r2SCAN meta-GGA run on tetragonal ordered Sc0.5In0.5N (#123), -3% biaxial strain in the (001) plane, other dimensions held finished: calculated lowest direct band-gap energy E_dir = 1.454 eV
LAK run on YGaN2 (P-4m2), -0.75% biaxial strain in the (110) plane finished: calculated lowest direct band-gap energy E_dir = 2.313 eV
DFT-LDA run on tetragonal Al1 B2 N2 P1 (#119), -1.2% uniaxial strain along [100] finished: calculated lowest direct band-gap energy E_dir = 0.997 eV
DFT-LDA run on LiAsF6 (R-3) finished: calculated lowest direct band-gap energy E_dir = 5.015 eV
DFT-LDA run on tetragonal ordered Si0.5Ge0.25Sn0.25 (#115), -1.5% biaxial strain in the (001) plane (remark: doubtful: the gap is so narrow that the bands may be crossed or inverted) finished: calculated lowest direct band-gap energy E_dir = 0.224 eV
DFT (PBE) run on CaF2 (Fm-3m) finished: calculated lowest direct band-gap energy E_dir = 7.368 eV; vs lab value: smallest direct gap = 11.7 eV (fluorite, single crystal, Γ15-Γ1 interband transition, above exciton peak, reflection spectra)
DFT (PBEsol) run on tetragonal Al2 As3 In1 (#119) finished: calculated lowest direct band-gap energy E_dir = 0.989 eV
HSE06@PBE run on tetragonal Ga2 Hg1 Se4 (#82), on the lattice of HgGa2S4 finished: calculated lowest direct band-gap energy E_dir = 1.969 eV; vs lab value: unstrained Ga2 Hg1 Se4 (thiogallate, I-4): smallest direct gap = 1.95 eV (300 K, optical)
GW (G₀W₀@PBE) run on rutile SnO2, -1.5% biaxial strain in the (001) plane finished: calculated lowest direct band-gap energy E_dir = 2.624 eV; vs lab value: unstrained SnO2 (rutile, P42/mnm): band gap = 3.7 eV (0 K)
optB88-vdW run on halite (NaCl), +0.75% biaxial strain in the (001) plane finished: calculated lowest direct band-gap energy E_dir = 5.134 eV; vs lab value: unstrained NaCl (Fm-3m): band gap = 8.5 eV
HSE06 hybrid DFT run on tetragonal As1 B2 N1 (#115), -2% biaxial strain in the (001) plane finished: calculated lowest direct band-gap energy E_dir = 0.737 eV
DFT (PBEsol) run on wurtzite CdSe (P63mc), at 0.5 GPa finished: calculated lowest direct band-gap energy E_dir = 0.550 eV; vs lab value: CdSe (hexagonal, P63mc) at ambient pressure: band gap = 1.7 eV
GW (G₀W₀@PBE) run on tetragonal SiS2, -1.5% biaxial strain in the (001) plane finished: calculated lowest direct band-gap energy E_dir = 4.253 eV
HSE06@PBE run on B3 AlP, +1.2% biaxial strain in the (001) plane finished: calculated lowest direct band-gap energy E_dir = 3.978 eV; vs lab value: unstrained AlP (zincblende, F-43m): smallest direct gap = 3.62 eV (300 K, excitonic gap, photoluminescence)
HSE06 hybrid DFT run on tetragonal ordered InP0.5As0.5 (#122) finished: calculated lowest direct band-gap energy E_dir = 0.934 eV
HSE06@PBE run on orthorhombic ordered Mg0.5Zn0.5S0.5Se0.5 (#25), +2.4% biaxial strain in the (010) plane, other dimensions held finished: calculated lowest direct band-gap energy E_dir = 2.892 eV
DFT (PBE) run on antifluorite Li2S (#225), +1.5% shear strain between [110] and [001] finished: calculated lowest direct band-gap energy E_dir = 4.235 eV
GW (G₀W₀@PBE) run on zinc-blende ZnSe (#216), -2.4% biaxial strain in the (001) plane finished: calculated lowest direct band-gap energy E_dir = 2.401 eV; vs lab value: unstrained ZnSe (cubic, F-43m): band gap = 2.8 eV
HSE06@PBE run on rhombohedral Rb1 S2 Y1 (#166), +1.6% biaxial strain in the (0001) plane finished: calculated lowest direct band-gap energy E_dir = 4.045 eV
DFT (PBE) run on diamond (C), -2% biaxial strain in the (001) plane finished: calculated lowest direct band-gap energy E_dir = 5.526 eV; vs lab value: unstrained C (diamond, Fd-3m): smallest direct gap = 7.3 eV
r2SCAN meta-GGA run on LuScInN3 (I4mm) finished: calculated lowest direct band-gap energy E_dir = 0.836 eV
DFT (PBEsol) run on rhombohedral ordered Ge0.5Si0.5C (#160), +2.4% biaxial strain in the (0001) plane, other dimensions held finished: calculated lowest direct band-gap energy E_dir = 1.856 eV
HSE06@PBE run on cubic Be2 C1 (#225), -1.5% biaxial strain in the (001) plane finished: calculated lowest direct band-gap energy E_dir = 5.029 eV
DFT (PBE) run on rock-salt CaSe (Fm-3m), +0.75% uniaxial strain along [001] finished: calculated lowest direct band-gap energy E_dir = 2.977 eV; vs lab value: unstrained CaSe (Fm-3m): smallest direct gap = 4.9 eV (at an unstated temperature)
GW (G₀W₀@PBE) run on antifluorite Na2Se, +2% biaxial strain in the (110) plane, other dimensions held finished: calculated lowest direct band-gap energy E_dir = 3.447 eV
GW (G₀W₀@PBEsol) run on hexagonal As1 K1 Zn1 (#187) finished: calculated lowest direct band-gap energy E_dir = 1.094 eV
PBEsol+SOC run on MgGeN2 (P3m1), +1.5% biaxial strain in the (0001) plane (remark: doubtful: the gap is so narrow that the bands may be crossed or inverted) finished: calculated lowest direct band-gap energy E_dir = 0.054 eV; vs lab value: MgGeN2 (Pna21): band gap = 4.28 eV (film, optical transmittance)
DFT (PBE) run on tetragonal ordered Sc0.5Al0.5N (#115) finished: calculated lowest direct band-gap energy E_dir = 2.918 eV
DFT (PBE) run on cubic perovskite KMgCl3 finished: calculated lowest direct band-gap energy E_dir = 4.686 eV
PBE0@PBE run on rhombohedral Te2 Tl1 Y1 (#166), on the lattice of KYTe2 finished: calculated lowest direct band-gap energy E_dir = 2.708 eV
HSE06@PBE run on tetragonal B1 Ga1 P2 (#115), +3% biaxial strain in the (001) plane, other dimensions held finished: calculated lowest direct band-gap energy E_dir = 1.498 eV
HSE06 hybrid DFT run on tetragonal S2 Sn1 Zn1 (#115) finished: calculated lowest direct band-gap energy E_dir = 1.687 eV